Within PBE, ordered In0.75Al0.25As [Amm2] is found to have a ΔEf of -0.28 eV atom⁻¹.
antimony [Cmce] was studied in PBE+D3(BJ), where its volume equals 29.7 Å³/atom. Measurements on Sb (R-3m) find a volume of 30.14 Å³/atom (diffraction).